HSE06 hybrid DFT run on Na2Gd2Sb2Se9 (C2/m) finished: theoretical least direct gap = 1.22 eV
r2SCAN meta-GGA run on MgSiAsP (I212121) finished: density = 2.98 g/cm³, energy above competing phases = 5 meV/atom
r2SCAN meta-GGA run on Zr3NbC2N2 (R-3m) finished: shear modulus = 180 GPa, Young's modulus = 440 GPa
r2SCAN meta-GGA run on molybdenum arsenide (MoAs4) (C2/c) finished: formation energy = -0.10 eV/atom
r2SCAN meta-GGA run on cerium nickel nitride (Ce2NiN3) (Immm) finished: density = 7.99 g/cm³, energy above competing phases = -81 meV/atom, cohesive energy = 5.81 eV/atom, states at Fermi level = 0.62 per eV per atom
r2SCAN meta-GGA run on hafnium zirconium nitride (HfZr5N6) (C2/m) finished: bulk modulus = 266 GPa
r2SCAN+rVV10 run on gold indium arsenide (AuIn15As16) (I-43m) finished: density = 5.81 g/cm³, energy above competing phases = 44 meV/atom, cohesive energy = 3.18 eV/atom, states at Fermi level = 0.17 per eV per atom
r2SCAN meta-GGA run on intermetallic ScW2 (Fd-3m) finished: bulk modulus = 190 GPa
r2SCAN, against HSE06's band edges run on barium thulium oxide (BaTm2O4) (Cmcm), Mg_Tm (remark: 4f levels left out) finished: defect's donor level, below the conduction-band bottom = 3.95 eV
r2SCAN meta-GGA run on intermetallic Fe2Ni3 (Cmmm) finished: largest atomic moment = 3.09 μB, magnetisation = 1.68 T, size of the spin polarisation at Fermi level = 51 %, lead of parallel spins over the best other order = 47 meV per magnetic atom; vs expt.: Fe0.4Ni0.6 (alloy, Fm-3m): saturation moment per atom = 1.5 μB (magnetisation)
r2SCAN+rVV10 run on Ge3Se4 (R-3m), (0001) surface finished: work function = 5.22 eV
r2SCAN+rVV10 run on strontium aluminum tin hydride (SrAlSnH) (P3m1) finished: density = 4.40 g/cm³, energy above competing phases = -66 meV/atom, cohesive energy = 3.44 eV/atom
r2SCAN meta-GGA run on Sn(CO3)2 (Pa-3) finished: electronic permittivity by r2SCAN = 2.87
HSE06, as a correction to r2SCAN+rVV10 run on AlSiTe (R-3m), (0001) surface finished: ionisation energy by HSE06 = 4.69 eV, electron affinity by HSE06 at the most stable face = 3.41 eV
r2SCAN+rVV10 run on tantalum nickel telluride (TaNiTe5) (Cmcm) finished: barrier to sliding = 3.78 meV/Å², barrier to sliding, at the harder gap if there are two = 3.78 meV/Å²
RPBE run on Sc3SiTe2 (P-3m1), (01-12) surface finished: adsorption energy of N by RPBE = -0.72 eV
r2SCAN meta-GGA run on intermetallic FeRh3Al4 (P4/mmm) finished: bulk modulus = 190 GPa
r2SCAN meta-GGA run on barium magnesium germanide (BaMg6Ge2) (P4/mmm) finished: net magnetic moment = 0.00 μB/atom
r2SCAN+rVV10 run on intermetallic RbPtSn2 (Cmcm), (010) surface finished: work function = 1.98 eV
r2SCAN meta-GGA run on magnesium iridium germanide (MgIrGe) (Pnma), (100) surface finished: surface energy = 1.32 J/m2
r2SCAN+rVV10 run on rock-salt scandium monoarsenide (Fm-3m) finished: surface energy of the lowest termination of the easiest face = 0.92 J/m², work function of the lowest termination of the easiest face = 4.36 eV
r2SCAN meta-GGA run on Ta2V3Si3 (I4cm) finished: bulk modulus = 215 GPa
r2SCAN meta-GGA run on Cu3TaSe2S2 (Cmm2), (110) surface finished: semilocal electron affinity = 2.77 eV, semilocal ionisation energy = 4.68 eV
r2SCAN meta-GGA run on Mn7Fe (Im-3m) finished: largest atomic moment = 3.61 μB, magnetisation = 0.52 T, size of the spin polarisation at Fermi level = 32 %, lead of parallel spins over the best other order = -221 meV per magnetic atom
r2SCAN meta-GGA run on praseodymium magnesium silicide (PrMg6Si2) (P4/mmm) finished: shear modulus = 35 GPa, Young's modulus = 87 GPa
r2SCAN meta-GGA run on YPt2Sn (P63/mmc), (21-30) surface finished: surface energy = 1.41 J/m2
r2SCAN meta-GGA run on calcium zinc oxide (Ca4ZnO5) (I4) finished: electronic permittivity by r2SCAN = 3.78
r2SCAN meta-GGA run on intermetallic Ti2NbSn (Cmcm), (010) surface finished: surface energy = 1.74 J/m2
HSEsol run on lutetium tantalum oxide (LuTa3O9) (P21/m) finished: theoretical least direct gap = 4.27 eV, theoretical band gap with spin-orbit coupling = 4.08 eV, density = 9.77 g/cm³, energy above competing phases = -3 meV/atom
r2SCAN+rVV10 run on cesium mercury palladium bromide (Cs2HgPdBr6) (I4/mmm) finished: net magnetic moment = 0.00 μB/atom
r2SCAN meta-GGA run on barium rhodium germanide (BaRh3Ge2) (Imma) finished: shear modulus = 68 GPa, Young's modulus = 174 GPa
HSE06 hybrid DFT run on In3GaO6 (R-3) (remark: or more) finished: least vertical distance from the electrons' band to the next, near its edge, in HSE06 = 3 eV